First-principles data

With r2SCAN+rVV10, we obtain for a (12̄0) slab of HI₃ in P1̄, no. 2 a surface energy of 0.19 J/m2.
Calculations on SrIr2Al3 in P6/mmm with r²SCAN yield a formation energy of -0.66 eV/atom.
With r²SCAN, we obtain for beta-Al₉Mn₃Si a calculated band gap of 0.00 eV.
With HSE06+D3, we obtain for Cd5Te4S in R3m a calculated band gap of 1.19 eV.
Calculations on BLaMn in P4/nmm, no. 129 (double counting: fixed, bands: pbesol, kelvin: 600) with PBEsol+DMFT at 600 K with a fixed double counting yield a magnetic ions' share of the states at the poorer edge of the gap by DMFT, taken as 0 if there is no gap or a wide band sets it of 0.00 % and a mean lasting moment of the Mn atoms by DMFT of 1.35 μB.
With AMSET (on r2SCAN's bands), we obtain for ordered Hg₀.₂₅Zn₀.₇₅Te in Pmn2₁, no. 31 a mobility of electrons in the cell of 700.5 cm²/(V s) and a mobility of holes in the cell of 57.8 cm²/(V s).
With r²SCAN, we obtain for YAlO3 in Pnma a volume of 10.2 Å³/atom. In experiments on YAlO3 (P63/mmc), the volume is 12.34 Å³/atom (diffraction).
Calculations on Al2AsP in I-42d with r2SCAN+rVV10 yield a shear modulus of 48 GPa and a Young's modulus of 121 GPa.